DFT results

At the r²SCAN level, Pd2PtH2 (Cc) shows an enthalpy of formation of -0.06 eV per atom.

According to r²SCAN, Sc3MnC4 (Immm) has an enthalpy of formation of -0.55 eV per atom.

According to r²SCAN, CaC (calcium monocarbide) (C2/m) has an enthalpy of formation of -0.12 eV per atom.

According to PBE0, rutile GeO2 (P42/mnm) has an enthalpy of formation of -1.70 eV per atom. In the lab, it shows a formation enthalpy of -580.1 kJ/mol (298.15 K).

At the r²SCAN+rVV10 level, CsBe2Br3Cl2 (C2) shows an enthalpy of formation of -1.62 eV per atom.

According to r²SCAN, Nb3AuB4 (P-6m2) has an enthalpy of formation of -0.64 eV per atom.

According to r²SCAN, Na2CdSn (P6_3/mmc) has an enthalpy of formation of -0.28 eV per atom.

At the r²SCAN level, Ba8Ge (Fm-3m) shows an enthalpy of formation of -0.15 eV per atom.

According to GGA-PBEsol, ThRu2P2 (I4/mmm) has an enthalpy of formation of -1.07 eV per atom.

According to r²SCAN, Ta2MoH2 (Imm2) has an enthalpy of formation of -0.15 eV per atom.

According to optB86b-vdW, ZnWO2Cl4 (Cm) has an enthalpy of formation of -1.58 eV per atom.

At the r²SCAN+rVV10 level, LaBiO2Te (P4/nmm) shows an enthalpy of formation of -2.17 eV per atom.

At the r²SCAN level, PtGe2Se4 (P2/m) shows an enthalpy of formation of -0.35 eV per atom.

According to r²SCAN+rVV10, LuSI (Pmmn) has an enthalpy of formation of -2.00 eV per atom.

At the r²SCAN level, BaBeSi3O8 (P3) shows an enthalpy of formation of -3.10 eV per atom.

According to r²SCAN, KNi2S3 (R-3m) has an enthalpy of formation of -0.75 eV per atom.

According to r²SCAN, ScMg7 (Im-3m) has an enthalpy of formation of 0.00 eV per atom.

According to r²SCAN, Cd2Al3O6 (I-43m) has an enthalpy of formation of -2.53 eV per atom.

According to HSE, HgAlF4 (C2/m) has an enthalpy of formation of -2.90 eV per atom.

At the r²SCAN level, hafnium indium carbide MAX phase shows an enthalpy of formation of -0.83 eV per atom.

At the r²SCAN level, Na3Li4Cu10 (P4/mmm) shows an enthalpy of formation of 0.03 eV per atom.

At the r²SCAN+rVV10 level, Li3Ge4Br11 (P-1) shows an enthalpy of formation of -0.93 eV per atom.

According to r²SCAN, Cs2ZrF6 (caesium hexafluorozirconate) (Fm-3m) has an enthalpy of formation of -3.66 eV per atom.

At the r²SCAN+rVV10 level, LaCuOS (lanthanum copper oxysulfide) (P4/nmm) shows an enthalpy of formation of -2.30 eV per atom.